First-principles data

[DD-RSH-CAM] Li2O (space group Pnma), at 8 GPa: calculated band gap = 10.4 eV; vs experimental value: Li2O (Fm-3m) at ambient pressure: band gap 8.0 eV
[sX-LDA] LaZnPO (space group R-3m, no. 166): calculated band gap = 1.7 eV; vs experimental value: LaZnPO (phase not stated): optical gap 1.7 eV (direct allowed; weak absorption tail below 3 eV, assigned with bulk data and calculations, optical absorption)
[evGW0@r2SCAN] monoclinic AgCNS, [100] axis strained uniaxially by -1.5%: calculated band gap = 3.9 eV; vs experimental value: AgCNS (C2/c): band gap 3.4 eV (powder, nanostructure, diffuse reflectance)
[HSE] Au5NiP (space group P4/mmm): calculated band gap = 0.0 eV
[GGA-PBEsol] TaCrIrNi (space group Pmmm, no. 47): calculated band gap = 0.0 eV
[r²SCAN] CrZn3Se4 (space group P-43m, no. 215), opposite spins on successive (001) layers: calculated band gap = 0.0 eV
[HISS] CrMoFe2As4 (space group Pm, no. 6): calculated band gap = 0.0 eV
[TASK] Y6AsBi3Sb2 (space group C2), +3% uniaxial strain along [100]: calculated band gap = 0.0 eV
[HSE] MgCuSb (space group P6_3/mmc, no. 194): calculated band gap = 0.0 eV
[HSE] Ta2MoS4Se2 (space group P-6m2, no. 187): calculated band gap = 0.0 eV
[GGA-PBEsol] In2Al5Sb6As (space group R3m, no. 160), biaxial ε∥ = -1.5%, (0001) plane: calculated band gap = 0.0 eV
[GGA-PBEsol] Cr2Al (space group I4/mcm): calculated band gap = 0.0 eV